{"compound": "ScZnTlC₂", "space_group": "P4̄m2", "system": "pressurized to 5 GPa", "method": "GGA-PBE", "volume [Å³ per atom]": 16.1}
{"compound": "8H-ZnS", "space_group": "P63mc", "system": "at 8 GPa", "method": "Stillinger-Weber (force field)", "volume [Å³ per atom]": 18.6, "measured": "ZnS (8-layer polytype, P63mc) at ambient pressure: volume = 19.71 Å³/atom (diffraction)"}
{"compound": "NbMo2WSe8", "space_group": "Pmm2", "system": "+0.75% biaxial strain in the (010) plane", "method": "r2SCAN+D3(BJ)", "volume [Å³ per atom]": 21.0}
{"compound": "ZnCd2Hg3S3Te3", "space_group": "Cm", "system": "+1% biaxial strain in the (001) plane", "method": "PET-OMat-S (machine-learned potential)", "volume [Å³ per atom]": 30.8}
{"compound": "Ge₂SbNbO₆", "space_group": "Amm2", "method": "GGA-PBEsol", "volume [Å³ per atom]": 15.0}
{"compound": "TiGeSi₂O₈", "space_group": "Immm", "method": "MACE-MPA-0 (machine-learned potential)", "volume [Å³ per atom]": 9.1}
{"compound": "Ge₂SbGaTe₅", "space_group": "P3m1", "system": "pressurized to 3 GPa", "method": "rev-vdW-DF2", "volume [Å³ per atom]": 26.6}
{"compound": "ZnAg₇", "space_group": "Pmm2", "method": "GGA-PBEsol", "volume [Å³ per atom]": 16.3}
{"compound": "ordered W₀.₂₅Mo₀.₇₅N", "space_group": "P3m1", "system": "ordered P3m1 structure with 12% unlike-atom pairs", "method": "DFT-LDA", "volume [Å³ per atom]": 9.7}
{"compound": "Mg₂AsI", "space_group": "R3m", "method": "PBE+D3(BJ)", "volume [Å³ per atom]": 30.7}
{"compound": "PbHgSSe", "space_group": "Pmm2", "method": "GGA-PBEsol", "volume [Å³ per atom]": 25.3}
{"compound": "TlTe", "space_group": "I4/mcm", "method": "PET-OMat-S (machine-learned potential)", "volume [Å³ per atom]": 35.0, "measured": "TlTe (P42/nmc): volume = 31.97 Å³/atom (diffraction)"}
{"compound": "AgSn", "space_group": "Pmmn", "method": "GGA-PBE", "volume [Å³ per atom]": 22.5}
{"compound": "HfNbO₄", "space_group": "P4̄m2", "system": "+2.4% uniaxial strain parallel to [001]", "method": "PET-OMAD-S (machine-learned potential)", "volume [Å³ per atom]": 10.7}
{"compound": "BeY₂P₂S", "space_group": "P6̄m2", "method": "GGA-PBE", "volume [Å³ per atom]": 25.1}
{"compound": "In4P3Cl3", "space_group": "P-1", "system": "-1% biaxial strain in the (001) plane", "method": "PBE+D3(BJ)", "volume [Å³ per atom]": 24.2}